DFT results

HgCd3Te4 [Fmm2, #42], -0.75% uniaxial strain along [110]; evGW0@r2SCAN; calculated band gap: 1.08 eV [experiment: Cd0.75Hg0.25Te (alloy, F-43m): optical gap 1.15 eV (film, electrodeposited as x = 0.72, annealed at 300 C with Hg loss, optical absorption)]
Zn4Ni2ScY5 [C2/m, #12]; hybrid DFT (HSE06); calculated band gap: 0.00 eV
Ag2ClI [P3m1]; DFT (LDA); mean electron effective mass: 0.21 electron masses
ZnPtTaLi [F-43m, #216]; HSE12s; mean electron effective mass: 1.79 electron masses
Bi2Ba3 [R-3c, #167]; MACE-MPA-0 (machine-learned potential); elastic constant C44: 8.25 GPa; Poisson's ratio (Hill average): 0.326; longitudinal speed of sound in a polycrystal: 2.287 km/s; transverse speed of sound in a polycrystal: 1.162 km/s; elastic Debye temperature: 101.3 K
Zr3SSe3Te2 [P3m1, #156], +2.4% biaxial strain in the (0001) plane; MS-B86bl; density of states within about 0.2 eV of the Fermi level: 0.148 states/eV per atom
AgRhP2O8 [C2/m, #12], +1% biaxial strain in the (001) plane; DFT (r2SCAN) (remark: doubtful); density of states within about 0.4 eV of the Fermi level: 0.432 states/eV per atom
C31H27NO [P1, #1], +1.2% biaxial strain in the (100) plane; rVV10; lattice constant a: 7.061 Å; lattice constant b: 9.411 Å; lattice constant c: 18.47 Å; density: 1.294 g/cm³; mean distance to the nearest neighbour: 1.143 Å; shortest distance from N to its first shell of neighbours: 1.474 Å [experiment: C31H27NO (P1): a = 7.284, b = 9.462, c = 18.426 Å (single crystal, single-crystal X-ray diffraction, on the paper's own axes)]